With DFT (PBEsol), we obtain for cubic Ca2Si (space group Fm-3m, #225) an average volume per atom of 29.8 Å3/atom.
Calculations on orthorhombic NaLi2C3 (space group Imm2, #44) with r2SCAN meta-GGA yield an average volume per atom of 14.4 Å3/atom.
Calculations on trigonal ZnHg2S2Se (space group P3m1, #156) with DFT (PBE) yield an average volume per atom of 25.8 Å3/atom.
When Nb3Si (Pm-3m) is measured, the volume is 18.79 Å³/atom (diffraction). With DFT (PBE), we obtain for A15 Nb3Si an average volume per atom of 16.7 Å3/atom.
Calculations on Sc3AlN4 (space group P-43m) with MACE-MPA-0 (machine-learned potential) yield an average volume per atom of 13.7 Å3/atom.
Experiment gives Zr2Ga (I4/mcm) a volume of 20.39 Å³/atom (diffraction). With PET-OMAD-S (machine-learned potential), we obtain for tetragonal Zr2Ga (space group I4/mcm, #140) an average volume per atom of 19.7 Å3/atom.
In experiments on AlCu (C2/m), the volume is 14.03 Å³/atom (diffraction). With PET-OMat-S (machine-learned potential), we obtain for tetragonal AlCu (space group P4/mmm, #123) an average volume per atom of 13.3 Å3/atom.
In the lab, BiOCl (P4/nmm) shows a volume of 18.49 Å³/atom (293 K, diffraction). Calculations on tetragonal BiOCl with PBE+D3(BJ) yield an average volume per atom of 18.7 Å3/atom.
Calculations on cubic PtAlGa (space group F-43m, #216) with DFT (PBE) yield an average volume per atom of 17.8 Å3/atom.
Calculations on TiSnSi2O8 (space group P3m1) with SevenNet-l3i5 (machine-learned potential) yield an average volume per atom of 21.8 Å3/atom.
With SevenNet-0 (machine-learned potential), we obtain for tetragonal Fe2CoPd (space group P4/mmm, #123) an average volume per atom of 12.7 Å3/atom.
Calculations on tetragonal Ta8B3C (space group P422, #89) with MACE-MPA-0 (machine-learned potential) yield an average volume per atom of 13.6 Å3/atom.